Computed values

| formula | symmetry | case | functional | remark | result | measured |
|---|---|---|---|---|---|---|
| FeNb2S5Te | Cm | - | SevenNet-0 (machine-learned potential) | doubtful: it includes the strain energy of another functional's geometry | ΔHf -0.64 eV/atom | - |
| Cd5Hg2S7 | R3m | - | PET-OMat-S (machine-learned potential) | - | ΔHf -0.50 eV/atom | - |
| K2TaSBr5 | I4mm | - | GW (G0W0@r2SCAN) | - | theoretical E_gap 3.81 eV | - |
| CuInSe2 (copper indium selenide) | R-3m | (0001) in-plane biaxial strain of -1.5% | HSE06 hybrid DFT | - | cell volume per atom 20.1 A^3/atom | unstrained CuInSe2 (I-42d): volume = 24.29 Å³/atom (diffraction) |
| Cd5SeTe4 | I-4 | +2.25% [110]/[001] shear strain | PET-MAD-S 1.6+D3(BJ) (machine-learned potential) | - | strain energy 1.041 meV per atom; shear stress σs 0.435 GPa | - |
| KNaO6Ta2 | Amm2 | (001) in-plane biaxial strain of +3% | DFT (PBEsol) | - | theoretical E_gap 1.97 eV | - |
| C38H22 | P2_1/c | 2 GPa | GW (G0W0@r2SCAN) | - | theoretical E_gap 2.33 eV | - |
| Ge2Mn2Yb | I4/mmm | (001) in-plane biaxial strain of +0.8% | r2SCAN meta-GGA | not the ground state | lattice strain perpendicular to the (001) planes -0.495 % | - |
| MgAl2B6 | P6/mmm | - | SG4 | - | ΔHf -0.14 eV/atom | - |
| CrP4V3 | Pm | (001) in-plane biaxial strain of +2%, no out-of-plane cell relaxation | DFT (PBEsol) | - | mean density of states in a window of roughly ±0.2 eV centred on EF 0.562 states/eV per atom; strain energy 11.60 meV per atom; average in-plane stress (tensile positive) 7.057 GPa | - |
| In4AlN3As2 | Cm | -1% uniaxial strain along [010] | r2SCAN+D3(BJ) | - | theoretical E_gap 0.00 eV | - |
| BiSbTe3 | - | 2D sheet | MS2 | - | directional harmonic mean hole mass ⟨1/mh*⟩⁻¹ 0.456 m₀ | - |
| BeAs2 | C2/c | +1.6% biaxial strain in the (001) plane | LAK | - | directional harmonic mean hole mass ⟨1/mh*⟩⁻¹ 0.220 m₀ | - |
| Bi2GaZr3 | Cmcm | - | r2SCAN meta-GGA | - | θD from the mean sound velocity 255.1 K | - |
| FeNb8 | Fmmm | 2 GPa | r2SCAN+rVV10 | - | mean density of states in a window of roughly ±0.2 eV centred on EF 0.953 states/eV per atom | - |
| C8H4Cr2Te8P2 | Cmce | - | r2SCAN+rVV10 | doubtful | electron effective mass 0.66 m₀ | - |
| CrInPt2 | P4/mmm | - | WC | - | net magnetization 0.00 μB/atom | - |
| tetragonal iron hemiboride | I4/mcm | - | DFT (PBEsol) | - | mean density of states in a window of roughly ±0.2 eV centred on EF 0.826 states/eV per atom; spin polarization around the Fermi energy -11.99 %; maximum local spin moment 1.751 μB | ordered moment = 1.9 μB (tetragonal CuAl2-type, for Fe) |
| Mo4Nb2W | R3m | - | PET-OMAD-S (machine-learned potential) | without LO-TO splitting | highest optical phonon frequency at Γ 231 cm^-1 | - |
| CrP2Se6 | R3 | (0001) in-plane biaxial strain of -3% | r2SCAN+rVV10 | - | mean density of states in a window of roughly ±0.2 eV centred on EF 0.482 states/eV per atom; spin polarization around the Fermi energy 66.95 %; maximum local spin moment 2.957 μB; strain energy 13.66 meV per atom; average in-plane stress (tensile positive) -3.087 GPa | - |
| CoGaMnRu | R3m | - | DFT (PBEsol) | doubtful | mean density of states in a window of roughly ±0.4 eV centred on EF 0.696 states/eV per atom; maximum local spin moment 2.818 μB | - |
| Mg3S4Se2Zn3 | P3m1 | under uniaxial strain of -2% in the [1-100] direction | HSE06 hybrid DFT | - | avg. transverse strain εT 0.648 % | - |
| Fe7Co3 | P3m1 | - | DFT (PBEsol) | doubtful: it relaxed to a cell whose proportions differ from the given one's by over 8% | net magnetization 0.48 μB/atom | Fe0.7Co0.3 (alloy, bcc, Im-3m): saturation moment per atom = 2.45 μB |
| Ag3Cu5 | P2/m | (001) in-plane biaxial strain of -1.5% | HLE17 | doubtful: the k-mesh, or the interpolation on it, may be too coarse | mean density of states in a window of roughly ±0.2 eV centred on EF 0.260 states/eV per atom | - |
| AlB5N3P3 | Cm | - | r2SCAN meta-GGA | - | mass density 3.181 g/cm3; avg. NN distance rNN 1.701 Å; unit-cell parameter a 11.23 Å; lattice parameter b 2.865 Å; cell parameter along the c axis 7.303 Å; angle β between the conventional lattice vectors a and c 106.3 deg | - |
| Pb5S8Zn3 | Pm | - | revPBE0 | - | theoretical minimum direct energy gap 2.870 eV | - |
| rocksalt magnesium monosulfide | - | - | SCAN | - | electron effective mass 0.36 m₀ | - |
| GaIn4N5 | I-4 | (001) in-plane biaxial strain of +2.4%, no out-of-plane cell relaxation | HSE12 | - | theoretical minimum direct energy gap 0.985 eV; strain energy 16.86 meV per atom; average in-plane stress (tensile positive) 7.502 GPa | Ga0.2In0.8N (alloy, P63mc): band gap = 0.98 eV (film, 10 K, photoluminescence) |
| AlBiSe | Pnma | - | B3PW91 | - | lowest photon energy hν with α ≥ 10 μm⁻¹ 2.463 eV; reflectance R at λ = 589 nm 31.22 %; n at 193 nm 1.660; 193 nm extinction coefficient 2.322 | - |
| CoLaSn6 | P4/mmm | 1.5 GPa | OFR2 | - | mean density of states in a window of roughly ±0.2 eV centred on EF 0.803 states/eV per atom | - |
| Al4SSb4Zn | R3m | - | SevenNet-0 (machine-learned potential) | - | incompressibility 48 GPa | - |
| B2CaSe4 | Cccm | keeping the CaB2S4 lattice | LAK | - | electron effective mass 0.41 m₀ | - |